DFT results

Q: What does PET-OMAD-S (machine-learned potential) give for In substituting for Ga (In_Ga) (next to 2 Co and 3 Ga) in Ga6CoLa (space group P4/mmm) (1 of 24 replaced)?
A: The energy of substitution is 0.32 eV.

Task: estimate the SevenNet-l3i5 (machine-learned potential) result for Co3Ir5Ru4 (space group P3m1).
Answer: bulk modulus B 295 GPa

Q: What does r2SCAN give for manganese(II) selenate (space group Cmcm)?
A: The mean atomic volume is 13.1 Å³ per atom.
Experiment gives MnSeO4 (Pnma) a volume of 13.39 Å³/atom (diffraction).

Task: estimate the r2SCAN result for a (001) film of MgYPd (about 13 Å thick (on the ordered crystal's own axes), with La for the outermost Y).
Answer: workfunction 2.70 eV